Simulation summary

Compound	Space group	System	Theory	Volume [A^3/atom]	expt.
4H-silicon carbide	-	-4.5% biaxial strain parallel to (0001)	GFN1-xTB (tight binding)	10	unstrained SiC (R3m): volume 10.36 Å³/atom (diffraction)
ZrTiO4	Cmmm	-	vdW-DF	12	-
orthorhombic Mo₅Ta	Cmmm	+1% biaxial strain parallel to (001)	MACE-MPA-0 (machine-learned potential)	16	-
monoclinic Al₄In₂Sb₃As₃	Cm	-	PBEsol	28	-
Ge11C	P3m1	-	PBEsol	21	-
cubic TaBaO₃	Pm-3m	-2% biaxial strain parallel to (111)	MACE-MPA-0 (machine-learned potential)	14	-
tetragonal ordered CdS₀.₅Te₀.₅	P-4m2	+1.5% biaxial strain parallel to (110)	LDA	28	-
dhcp aluminum	P6₃/mmc	-	rSCAN	16	Al (Fm-3m): volume 16.41 Å³/atom (diffraction)
orthorhombic AuSi₄	Ccce	-	PET-MAD-S 1.6 (machine-learned potential)	16	-
L11 NiCu	R-3m	-	PBEsol	11	-
cubic barium cerate	-	-	r2SCAN	18	BaCeO3 (Pnma): volume 16.92 Å³/atom (diffraction)
HfSi2O6	C222	-	SevenNet-l3i5 (machine-learned potential)	17	-
InGaS2	P-6m2	-1.5% uniaxial strain along [0001]	PBE+D3(BJ)	24	-
face-centered cubic iridium	-	-	LDA	14	volume 14.15 Å³/atom (diffraction)
CsCl-type ruthenium aluminide	-	-1% biaxial strain parallel to (001)	MACE-MPA-0 (machine-learned potential)	13	unstrained RuAl (Pm-3m): volume 13.39 Å³/atom (diffraction)
trigonal Ga₂NP	P3m1	-	PBEsol	16	-
post-perovskite MgGeO3	Cmcm	-	optB88-vdW	10	MgGeO3 (C2/c): volume 10.88 Å³/atom (293 K, diffraction)
orthorhombic ordered Ga₀.₅Al₀.₅N	Pmc2₁	-	PET-OMat-S (machine-learned potential)	11	-
Pd2Ni2SiGe3	Pm	-1% biaxial strain in the (001) plane	PBEsol	14	-
cubic AlNaCs₂Cl₆	Fm-3m	-	PBE	28	-
trigonal AgKBr₂	P-3m1	+1.5% biaxial strain parallel to (0001)	PBEsol	29	-
cubic strontium plumbate	Pm-3m	-	SevenNet-0 (machine-learned potential)	16	SrPbO3 (Pnma): volume 14.54 Å³/atom (diffraction)
rhombohedral ordered Sn₀.₂Si₀.₈C	R3m	uniaxially strained by -0.8% along [1-100]	PET-OMat-S (machine-learned potential)	12	-
rhombohedral ordered AlP₀.₈₇₅As₀.₁₂₅	R3m	-	MACE-MPA-0 (machine-learned potential)	21	-
orthorhombic Ir₂CoSi₆	Immm	-	PET-OMat-S (machine-learned potential)	15	-
triclinic AuLiS₂	P-1	P-1 site ordering, fraction of unlike pairs = 64%	SevenNet-l3i5 (machine-learned potential)	22	-
monoclinic Ni₄Pt₃Fe₅	Pm	-2.4% biaxial strain parallel to (001)	EAM (force field)	11	-
ferrite (iron)	-	-	PBE	11	volume 11.76 Å³/atom (298 K, diffraction)
monoclinic ordered In₀.₅Ga₀.₅As₀.₇₅Sb₀.₂₅	Pm	+3% biaxial strain parallel to (001)	PBEsol+D3(BJ)	27	-
beta-gallium(III) oxide	-	-	MACE-MPA-0 (machine-learned potential)	11	volume 10.44 Å³/atom (273 K, diffraction)
triclinic PbZrSi₃Ge₅	P1	-	LDA	20	-
rhombohedral AlInO₃	R32	-2.25% biaxial strain parallel to (11-20)	PBE	11	-